Computed values

When InGa<sub>3</sub>AsP<sub>3</sub> [No. 160] is calculated with r²SCAN+SOC, the formation energy is -0.44 eV/atom.

When L12 TiPt3 [Pm-3m] (+2% uniaxial strain along [111]) is calculated with MGGAC, the density of electronic states g(E) within roughly 0.2 eV on either side of the Fermi level is 0.340 states/eV per atom and the Fermi velocity averaged over the Fermi surface is 2.783 10⁵ m/s.

When Sr<sub>2</sub>GaO<sub>4</sub> [No. 139] is calculated with hybrid DFT (HSE06) (remark: doubtful: the average over energy may be far from the value at the Fermi level itself, and can even change the other way), the density of electronic states g(E) within roughly 0.2 eV on either side of the Fermi level is 0.704 states/eV per atom.

In experiments on KLiSe (P4/nmm), the volume is 24.62 Å³/atom (diffraction). We ran DFT (r2SCAN) on KLiSe [No. 62] and found that its mean atomic volume is 24.1 Å3/atom.

When H<sub>5</sub>NCl<sub>2</sub> [No. 44] is calculated with r²SCAN+D3(BJ), the calculated lowest direct bandgap is 6.146 eV.

When Ga<sub>5</sub>N<sub>2</sub>As<sub>3</sub> [No. 160] is calculated with MACE-MPA-0 (machine-learned potential) (remark: without LO-TO splitting), the ω<sub>max</sub>(Γ) is 555 cm^-1.

We ran DFT (r2SCAN) on BaPbHf<sub>2</sub>O<sub>6</sub> [No. 44] and found that its Debye temperature from elastic wave velocities is 424.8 K.

We ran DFT-PBEsol on BaSrW<sub>2</sub>O<sub>8</sub> [No. 82] and found that its static ε<sub>r</sub> is 9.5.